Computed values

formula & symmetry & case & measured & method & result \\
\hline
Sn$_{3}$TiS$_{6}$Se$_{2}$ & Cm & Br incorporated on the Se sublattice (next to 2 Sn and 1 Ti), substitution level 1/4 & - & PBEsol & unit-cell edge length a 12.46 angstrom; lattice parameter b 7.518 angstrom; lattice constant c 7.219 angstrom; average distance from the impurity site to the 3 nearest atoms 2.840 angstrom; change in average atomic volume 0.776 % \\
thortveitite-type Cd$_{2}$As$_{2}$O$_{7}$ & - & - & a = 6.945, b = 9.037, c = 4.853 Å (X-ray diffraction, on the paper's own axes) & PBE & unit-cell edge length a 7.140 angstrom; lattice parameter b 9.247 angstrom; lattice constant c 4.963 angstrom; density 5.045 g/cm3; mean nearest-neighbour distance 1.822 angstrom; conventional unit cell angle β 102.1 deg \\
Ga$_{3}$As$_{2}$Sb & P3m1 & - & - & r²SCAN & unit-cell edge length a 4.121 angstrom; lattice constant c 20.21 angstrom \\
tetragonal PdS & - & - & a = 6.43, c = 6.63 Å (tetragonal) & PBEsol & unit-cell edge length a 6.403 angstrom; lattice constant c 6.577 angstrom \\
GaSb & I-4m2 & - & GaSb (F-43m): density = 5.619 g/cm³ (single crystal, 293 K) & PBEsol & unit-cell edge length a 5.440 angstrom; lattice constant c 3.085 angstrom; density 6.966 g/cm3; mean nearest-neighbour distance 2.827 angstrom; shortest interatomic contact 2.827 angstrom \\
Al$_{2}$GaAs$_{3}$ & Cm & In incorporated on the Al sublattice, substitution level 1/10 & - & r²SCAN & unit-cell edge length a 6.981 angstrom; lattice parameter b 12.10 angstrom; lattice constant c 4.031 angstrom; average distance from the impurity site to the 4 nearest atoms 2.607 angstrom; change in average atomic volume 1.415 % \\
GeSi2C2Sn & I-4m2 & - & - & r²SCAN & unit-cell edge length a 3.494 angstrom; lattice constant c 15.18 angstrom; density 4.868 g/cm3; mean nearest-neighbour distance 2.084 angstrom; shortest interatomic contact 2.004 angstrom \\
CoRuSi & P-62m & Ni incorporated on the Si sublattice (next to 3 Co, 6 Ru and 2 Si), substitution level 1/9 & - & PBEsol & unit-cell edge length a 6.746 angstrom; lattice constant c 2.718 angstrom; average distance from the impurity site to the 11 nearest atoms 2.458 angstrom; change in average atomic volume -0.770 % \\
Zn3SSeTe & P3m1 & - & - & PBEsol & unit-cell edge length a 4.024 angstrom; lattice constant c 9.866 angstrom \\
Li2NbAsO6 & R3 & P substituting for As, 1 in 4 & - & PBE & unit-cell edge length a 5.062 angstrom; lattice constant c 14.18 angstrom; average distance from the impurity site to the 6 nearest atoms 1.747 angstrom; change in average atomic volume -1.806 % \\
Sn3Si5 & Pm & - & - & r²SCAN & unit-cell edge length a 7.192 angstrom; lattice parameter b 4.130 angstrom; lattice constant c 13.75 angstrom; conventional unit cell angle β 99.91 deg \\
ordered Sn$_{0.2}$Si$_{0.3}$Ge$_{0.5}$ & Cm & In incorporated on the Sn sublattice (site 2 of 2), substitution level 1/6 & - & PBE & unit-cell edge length a 7.140 angstrom; lattice parameter b 4.129 angstrom; lattice constant c 17.14 angstrom; average distance from the impurity site to the 4 nearest atoms 2.607 angstrom; change in average atomic volume -0.234 % \\
SrCsBr$_{3}$ & Pnma & - & - & PBEsol & unit-cell edge length a 8.413 angstrom; lattice parameter b 11.65 angstrom; lattice constant c 8.076 angstrom; density 3.862 g/cm3; mean nearest-neighbour distance 3.119 angstrom; shortest interatomic contact 2.992 angstrom \\
TiMoN2 & P-6m2 & - & - & r²SCAN & unit-cell edge length a 2.861 angstrom; lattice constant c 5.574 angstrom \\
TaNbP2 & Imm2 & - & - & PBE & unit-cell edge length a 3.333 angstrom; lattice parameter b 3.347 angstrom; lattice constant c 11.44 angstrom; density 8.741 g/cm3; mean nearest-neighbour distance 2.538 angstrom; shortest interatomic contact 2.538 angstrom \\
HfZr2CN2 & P3m1 & V substituting for Zr (next to 6 N), 1 in 8 & - & PBEsol & unit-cell edge length a 3.218 angstrom; lattice constant c 7.864 angstrom; average distance from the impurity site to the 6 nearest atoms 2.236 angstrom; change in average atomic volume -1.800 % \\
ordered Ge$_{0.1}$Si$_{0.9}$ & R3m & - & - & PBEsol & unit-cell edge length a 3.858 angstrom; lattice constant c 47.22 angstrom \\
MoWC & P2$_{1}$2$_{1}$2 & - & - & r²SCAN & unit-cell edge length a 4.722 angstrom; lattice parameter b 5.206 angstrom; lattice constant c 6.065 angstrom \\
Nb$_{2}$O$_{5}$ & Pmmn & - & Nb2O5 (phase not stated): density = 4.47 g/cm³ & PBEsol & unit-cell edge length a 3.817 angstrom; lattice parameter b 12.89 angstrom; lattice constant c 3.944 angstrom; density 4.547 g/cm3; mean nearest-neighbour distance 1.862 angstrom; shortest interatomic contact 1.791 angstrom \\
monoclinic HfO$_{2}$ & - & - & a = 5.117, b = 5.175, c = 5.291 Å (on the paper's own axes) & PBE & unit-cell edge length a 5.144 angstrom; lattice parameter b 5.195 angstrom; lattice constant c 5.336 angstrom \\
GeSb$_{2}$Se$_{2}$Te$_{2}$ & R3m & - & - & rVV10 & unit-cell edge length a 4.227 angstrom; lattice constant c 40.33 angstrom; density 5.822 g/cm3; mean nearest-neighbour distance 2.922 angstrom; average interlayer spacing 13.44 angstrom \\
Mg2VBr6 & P-31m & Zn substituting for Mg, 1 in 6 & - & PBEsol & unit-cell edge length a 6.529 angstrom; lattice constant c 5.920 angstrom; average distance from the impurity site to the 6 nearest atoms 2.619 angstrom; change in average atomic volume -0.718 % \\
gamma-AlH$_{3}$ & - & - & a = 5.381, b = 7.356, c = 5.775 Å (synchrotron X-ray powder diffraction, on the paper's own axes); AlH3 (R-3c): density = 1.48 g/cm³ & PBEsol & unit-cell edge length a 5.412 angstrom; lattice parameter b 7.331 angstrom; lattice constant c 5.735 angstrom; density 1.314 g/cm3; mean nearest-neighbour distance 1.712 angstrom; shortest interatomic contact 1.690 angstrom \\
PtHfSe$_{4}$ & P-3m1 & Sn incorporated on the Pt sublattice, substitution level 1/4 & - & r2SCAN+D3(BJ) & unit-cell edge length a 3.736 angstrom; lattice constant c 11.93 angstrom; average distance from the impurity site to the 6 nearest atoms 2.679 angstrom; change in average atomic volume 2.708 % \\